Calculated properties

We ran DFT-LDA on a neutral Mo vacancy defect (site 2 of 3) in Mo₃WS₆Se₂ (P3m1) (36-atom cell) and found that its calculated E_gap (HOMO-LUMO) is 0.000 eV.
We ran PBE0@PBE on substitutional Te on the Se site (next to 3 Cd and 1 Zn) in ordered Cd₀.₅Zn₀.₅Se (P3m1) (1 in 16) and found that its calculated largest gap near EF is 2.037 eV and its calculated E_gap (HOMO-LUMO) is 2.037 eV. Experiment gives undoped Cd0.5Zn0.5Se (alloy, F-43m) a band gap of 2.1 eV (experimental value quoted from Adachi's 2009 compilation).
We ran GGA-PBEsol on the (001) surface of CoNiSi4 (C2/m) (12.9 Å film) and found that its mean nearest-neighbor separation is 2.282 Å, its film thickness measured between the outermost atomic centers is 11.87 Å and its separation of the closest pair of atoms is 2.241 Å.
We ran BLYP on the Rh₂LiAs(1 1 0) surface (Fm-3m) (4.1 Å film) and found that its specific surface energy is 0.7 J/m².
We ran PBE+D3(BJ) on a neutral Ga-on-Al antisite defect (site 2 of 3) in ordered Al₁.₅Ga₀.₅O₃ (R3) (40-atom cell) and found that its calculated largest gap near EF is 4.776 eV and its calculated E_gap (HOMO-LUMO) is 4.776 eV. When Al1.5Ga0.5O3 (alloy, R-3c) is measured, the band gap is 7.88 eV (film, XPS energy-loss onset).
When substitutional Sb on the S site (site 2 of 2) in ordered MoS₀.₅Se₁.₅ (P3m1) (1 in 6) is calculated with optB88-vdW (remark: doubtful), the total magnetization of the cell is 0.005 Bohr magnetons and the maximum spin magnetic moment on a single atom is 0.001 Bohr magnetons.
We ran PBE0 on WMoSSe3 (P3m1) and found that its calculated largest gap near EF is 1.918 eV and its calculated E_gap (HOMO-LUMO) is 1.918 eV.
We ran GGA-PBEsol on the IrNbTa₂(1 1 0) surface (Fm-3m) (6.8 Å film) and found that its specific surface energy is 2.9 J/m².
When a freestanding sheet of SnZrSe₄ (P2/m) (2 layers) is calculated with optB88-vdW, the work function φ is 6.1 eV.
We ran MACE-MPA-0 (machine-learned potential) on SrBaOI₂ (Ima2) and found that its Hill shear modulus is 9.11 GPa, its Hill-averaged Young's modulus is 24.46 GPa, its highest phonon frequency at q = 0 for the cell used in the calculation is 406.0 1/cm, its energy of mixing ΔE_mix (reference states: Sr₂OI₂ and Ba₂OI₂, both in space group Ibam) is 7.832 meV/atom, its Poisson's ratio νH in the Hill approximation is 0.343 and its vL (polycrystal) is 2.855 km s⁻¹.
When a freestanding sheet of CuSnO₂ (P4mm) (4 layers) is calculated with r²SCAN (remark: doubtful: the k-mesh, or the interpolation on it, may be too coarse), the work function φ is 5.1 eV.
We ran PBE+D3(BJ) on a neutral S vacancy in 2H-WS2 (P63/mmc) (under +2% of biaxial strain in the (0001) plane, 24-atom cell) and found that its mean outward relaxation of the nearest neighbours around the defect is -0.040 Å and its largest host-atom relaxation distance is 0.044 Å.
We ran r²SCAN on the Pd₃Al₂(1 1 0) surface (I4/mmm) (6.5 Å film) (remark: doubtful: it includes the strain energy of another functional's geometry) and found that its specific surface energy is 1.5 J/m².
We ran GGA-PBE on the Nb₄CN₂(1 0 0) surface (I4/mmm) (6.6 Å film) and found that its mean nearest-neighbor separation is 2.127 Å, its film thickness measured between the outermost atomic centers is 4.777 Å and its separation of the closest pair of atoms is 2.073 Å.
When a sheet of ZrTiSe4 is calculated with r²SCAN, the ionization potential is 5.6 eV.
We ran GGA-PBE on a film, in (110) orientation, of LiSi₂N₃ (about 9 Å thick (on the ordered crystal's own axes), with Cu for the outermost Li) and found that its mean nearest-neighbor separation is 1.746 Å, its out-of-plane distance between the outermost atoms is 8.352 Å and its shortest interatomic distance between a substituted site and the remainder of the film is 1.881 Å.
When a neutral H vacancy defect in KCsHCl (P4mm) (32-atom cell) is calculated with GGA-PBEsol, the total magnetization of the cell is 1 Bohr magnetons and the maximum spin magnetic moment on a single atom is 0.016 Bohr magnetons.
We ran HSE06@PBE on the (0001) surface of β-Ge3N4 (P63/m) (4.7 Å film) and found that its calculated minimum direct band gap is 1.283 eV.
When substitutional O on the B site in YB₂C₂ (C2/m) (1 in 12) is calculated with GGA-PBE, the electronic DOS in a window of about ±0.4 eV centered on the Fermi energy is 0.136 states/eV per atom.
We ran PBE0@PBE on a freestanding sheet of ordered InSe₀.₅S₀.₅ (R3m) (2 layers) (remark: doubtful) and found that its E_vac − E_CBM is 4.3 eV.
When WSiC2 (P63mc) is calculated with PET-MAD-S 1.6 (machine-learned potential), the atomic volume is 11 A^3/atom.
We ran r2SCAN+D3(BJ) on SnGeBi₄Te₈ (Cm) and found that its average interlayer spacing is 14.22 Å.
We ran GGA-PBEsol on Sn₂SiGeS₄Se₄ (C2) and found that its volumetric mass density is 4.042 g/cm^3, its mean nearest-neighbor separation is 2.269 Å, its a-axis length is 8.222 Å, its cell length b is 9.577 Å, its unit-cell parameter c is 8.167 Å and its lattice parameter β (conventional cell) is 91.96 deg.
We ran MACE-MPA-0+D3(BJ) (machine-learned potential) on BaPb2Zr2TiO9 (P3m1) and found that its ΔHf is -2.9 eV atom⁻¹.